Computed values

When Rb2Al2Se3S [Pm] is calculated with TPSSh, the theoretical smallest direct gap is 3.999 eV and the median optical transition energy E_med is 7.503 eV.

In experiments on Al2O3 (α, R-3c), the band gap is 8.8 eV (300 K). When post-perovskite Al2O3 is calculated with evGW0@r²SCAN, the theoretical smallest direct gap is 7.593 eV.

When LaAgO3 [Ama2] is calculated with optB88-vdW, the theoretical smallest direct gap is 1.095 eV.

When Ruddlesden–Popper Sr4Ti3O10 (sheared by +3% between the [110] and [001] axes) is calculated with HSE06, the theoretical smallest direct gap is 3.640 eV, the strain energy is 3.280 meV/atom and the stress in shear is 2.796 GPa.

When Si2H8N2 [#14] (at p = 2 GPa) is calculated with DD-r²SCANH, the theoretical smallest direct gap is 5.454 eV.

When rocksaline MgMoN2 is calculated with HSE06, the theoretical smallest direct gap is 2.457 eV and the median optical transition energy E_med is 6.261 eV.

When RhTeBr [#160] is calculated with RS-DDH+SOC, the theoretical smallest direct gap is 1.739 eV.

We ran WC on RbAgSiCl6 [P312] (at 4 GPa) and found that its theoretical smallest direct gap is 2.612 eV.

Measurements on PbWO4 (I41/a) find an optical gap of 4.3 eV (exciton peak from polarized reflectivity). When PbWO4 [#141] is calculated with HSE06, the theoretical smallest direct gap is 4.881 eV, the Hill shear modulus is 17.89 GPa, the E_Hill is 49.23 GPa, the second-order elastic constant C11 is 108.1 GPa, the second-order elastic constant C12 is 28.85 GPa and the second-order elastic constant C13 is 49.11 GPa.

We ran DD-RSH-CAM on Cs2TaOBr5 [#107] and found that its theoretical smallest direct gap is 4.747 eV.

When C9H5N [P-1] is calculated with RS-DDH (remark: doubtful: the k-mesh, or the interpolation on it, may be too coarse), the theoretical smallest direct gap is 5.525 eV.

When unstrained ZnO (P63mc) is measured, the band gap is 3.2 eV (bulk). When rock-salt ZnO (-1% [111] uniaxial strain) is calculated with HSEsol, the theoretical smallest direct gap is 3.827 eV.

We ran PBEsol on NaCdI3 [#148] (-2% equibiaxial strain in (0001)) and found that its theoretical smallest direct gap is 2.418 eV.

When C12H12N2Te2 [P-1] (at 6 GPa) is calculated with LDA, the theoretical smallest direct gap is 1.047 eV.

We ran BEEF-vdW on NaRhS2 [#160] and found that its theoretical smallest direct gap is 0.935 eV.

We ran HSE06@PBE on Na4HgP2 [#166] (+1.5% [0001] uniaxial strain) and found that its theoretical smallest direct gap is 1.692 eV.